Simulation summary

DD-RSH-CAM gives monoclinic carbon dioxide (CO₂) (#9) a calculated band gap of 12.33 eV.
HSE06+D3(BJ) gives monoclinic InAsS₃ (#12) a calculated band gap of 1.65 eV.
LDA (VWN) predicts that hexagonal Nd₂AuZnSi₂ (#187) (pressure: 2 GPa) has a calculated band gap of 0.00 eV.
PBEsol gives monoclinic NaS₂F₂ (#12) a calculated band gap of 0.00 eV.
HSE06 gives monoclinic RbTlI₂O₆ (#6) (constrained to the KRbI₂O₆ lattice) a calculated band gap of 3.92 eV.
HSE06 predicts that cubic CoMo (#221) (remark: not the ground state) has a calculated band gap of 0.00 eV.
DD-RSH-CAM predicts that tetragonal RbTl₂NbSe₄ (#121) has a calculated band gap of 3.04 eV.
HLE17 gives tetragonal Pt₄Se₃S (#121) a calculated band gap of 0.00 eV.
DD-r2SCANH predicts that Rh2O3(II)-type gallium oxide has a calculated band gap of 5.47 eV. In the lab, Ga2O3 (C2/m) shows a band gap of 4.9 eV (direct).
HSE06 gives hexagonal Ba₂Zn₂SiPb (#187) ([1-100], [11-20] shear strain component = +0.75%) a calculated band gap of 0.00 eV.
PBEsol gives orthorhombic V₅Ir (#65) a calculated band gap of 0.00 eV.
HSE06 predicts that tetragonal ZrMoRu (#107) has a calculated band gap of 0.00 eV.
PBEsol gives tetragonal Zr₂CN (#141) (constrained to the Ti₂CN lattice) a calculated band gap of 0.00 eV.
HSE06 predicts that Ba2Cu3AgO4 (C2/m) has a calculated band gap of 2.85 eV.
HSE06 gives monoclinic AlGa₃O₆ (#8) a calculated band gap of 4.64 eV. As measured, Al0.5Ga1.5O3 (alloy, monoclinic beta, C2/m) has a band gap of 5.15 eV (film, XPS energy loss onset).
r²SCAN predicts that monoclinic CsHF (#12) has a calculated band gap of 6.26 eV.